Calculated properties

Li₂Mg₂SbP [P4mm, No. 99]
functional: r2SCAN
V/N: 21.5 Å³ per atom

FeGa₂Si [P6₃/mmc, No. 194], (0001) in-plane biaxial strain of -3.6%, no out-of-plane cell relaxation
functional: HSE06
remark: without LO-TO splitting
highest Γ-point phonon frequency: 464 cm^-1

Cu₃Zn [P-6m2, No. 187]
functional: HSE12s
V/N: 12.7 Å³ per atom

Cs2PoI6 [I4/m]
functional: PBEsol
V/N: 44.7 Å³ per atom
experiment: Cs2PoI6 (Fm-3m): volume 45.52 Å³/atom (diffraction)

NaCd2GaSe4 [I-42m]
functional: PBEsol
incompressibility: 42 GPa

ordered Cs₀.₄Li₀.₆I [C2/m, No. 12], under 8 GPa
functional: HSE06
computed smallest direct gap: 4.836 eV

BeSe [P42/mnm], -1% uniaxial strain along [001]
functional: GFN1-xTB (tight binding)
minimum optical phonon frequency ω_min at the Γ point (imaginary modes negative): 56.99 cm^-1

ZnVAlO4 [Imma]
functional: AM05+U
remark: doubtful: the run may have ended in a false, metastable or unconverged electronic or spin state
electronic density of states near the Fermi level (within about 0.4 eV): 0.237 states/eV per atom
spin polarization near the Fermi level: 100 %